Simulation summary

[WC] zinc-blende AlN(110), 7.7 Å film: calculated band gap = 2.30 eV; vs experiment: bulk AlN (zincblende, F-43m): band gap 5.4 eV (indirect)
[r²SCAN] orthorhombic thorium tungsten boride ThWB4(010) (Cmmm, #65), 9.6 Å film: calculated band gap = 0.00 eV
[HSE06@PBE] rhombohedral InSe: calculated band gap = 0.86 eV; vs experiment: band gap 1.25 eV (γ, single crystal, 298 K, PL peak energy, exfoliated multilayer flake about 20 nm thick, photoluminescence)
[HSE] trigonal platinum sulfide PtS2 (P-3m1, #164), sheet, 3 layers: calculated band gap = 1.07 eV; vs experiment: PtS2 (1T layered, P-3m1): band gap 1.03 eV (few layers, film, 3.8 nm, 77 K, STS)
[HSE06@PBE] orthorhombic hafnium tin oxide HfSnO4 (Cmmm, #65): calculated band gap = 3.91 eV
[GGA-PBEsol] orthorhombic Br1 F1 N2 Ti2 (Pmm2, #25): calculated band gap = 0.56 eV
[r2SCAN+rVV10] orthorhombic ordered W0.5Mo0.5Se2 (Pmma, #51), sheet, 1 layer: calculated band gap = 1.61 eV; vs experiment: W0.5Mo0.5Se2 (monolayer, P63/mmc): optical gap 1.65 eV (monolayer, 12 K, photoluminescence)
[DFT-LDA] monoclinic Ge1 Hf3 N8 Sn4 (Pm, #6): calculated band gap = 1.26 eV
[HSE] reidite (ZrSiO4) (I41/a): calculated band gap = 5.95 eV; vs experiment: ZrSiO4 (amorphous): band gap 6.0 eV
[GGA-PBE] monoclinic O6 Se2 Sn1 (P2_1/c, #14): calculated band gap = 3.27 eV
[HSE] monoclinic lead zirconium titanium oxide Pb3ZrTi2O9 (Pm, #6): calculated band gap = 3.32 eV
[optB88-vdW] wurtzite InN(10-10) (P6_3mc, #186), 15.5 Å film: calculated band gap = 0.22 eV; vs experiment: bulk InN (wurtzite, P63mc): band gap 0.7 eV (298 K, approximate)